Calculated properties

- ordered Cd0.8Zn0.2S (I-4m2): r2SCAN volume 24.1 Å³/atom
- CaSc2Au3 (P4/mmm): PET-MAD-S 1.6 (machine-learned potential) volume 20.8 Å³/atom
- SnSi2Ge3 (P3m1), (0001) in-plane biaxial strain of -0.5%: GFN1-xTB (tight binding) volume 24.3 Å³/atom
- L12 ZrPt3 (Pm-3m), (001) in-plane biaxial strain of -0.75%: r2SCAN+rVV10 volume 16.1 Å³/atom; vs observed: unstrained ZrPt3 (Pm-3m): volume 15.88 Å³/atom (diffraction)